Calculated properties

Formula	Symmetry	Case	Theory	Remark	Result	experiment
ordered In0.75Ga0.25Se	#6	ultrathin sheet, thickness of 2 layers	PBE+D3(BJ)	-	computed band gap 1.03 eV	-
PtSSe	#164	Br atom occupying a S lattice site (Br_S), 1-in-8 replacement	PBE+D3(BJ)	-	substitution energy 0.62 eV	-
ordered Mg0.5Cd0.5GeP2	#82	-	PBE	doubtful: it includes the strain energy of another functional's geometry	energy of formation -0.23 eV/atom	-
GeSi2N4	#11	-	PBE+D3(BJ)	-	computed smallest direct gap 3.707 eV	-
ordered Hf0.5Zr0.5	-	(11-20)-oriented slab, about 10 Å thick, with lithium in place of the outermost hafnium	r2SCAN+SOC	-	density of states within about 0.2 eV of the Fermi level 1.016 states/eV per atom	-
NaZnP	#129	(100)-oriented surface, 12.0 Å thick film	PBEsol	-	ionization energy 3.72 eV	-
α-SnSe	#62	ultrathin sheet, thickness of 2 layers	SCAN	-	electron affinity 3.53 eV	SnSe (orthorhombic (GeS-type, Pnma)): electron affinity = 4.03 eV ((100) face, photoemission plus optical absorption)
ordered W0.5Mo0.5N	#44	(100)-oriented surface, 5.7 Å thick film	rev-vdW-DF2	-	density of states within about 0.2 eV of the Fermi level 0.395 states/eV per atom	-
wurtzite ZnSe	P63mc	(10-10) surface, 10.3 Å film	PET-MAD-S 1.6 (machine-learned potential)	-	surface energy 0.39 J/m2	ZnSe (F-43m): surface energy = 0.6 J/m² ((110) face, fracture energy, fracture experiments)
ferroelectric LiNbO3	#161	-	PBE	doubtful: it includes the strain energy of another functional's geometry	energy of formation -2.59 eV/atom	formation enthalpy = -1338 kJ/mol
ZrNbN2	P-6m2	(11-20) surface, 6.1 Å film	PBE	-	density of states within about 0.2 eV of the Fermi level 0.552 states/eV per atom	-
TiCrN2	P4/mmm	Mo substituting for Cr, 25% Mo	PBE	-	density of states within about 0.4 eV of the Fermi level 0.468 states/eV per atom; spin polarisation near the Fermi level 17.48 %; net spin moment of the cell 6.944 μB; largest spin moment on one atom 2.276 μB	-